Sr2InTaO6 [P4/mmm], on the lattice of Sr2InVO6 by AM05 -> calculated bandgap energy 0.4 eV; vs observed: unstrained Sr2InTaO6 (P21/c): band gap = 3.84 eV (powder, diffuse reflectance)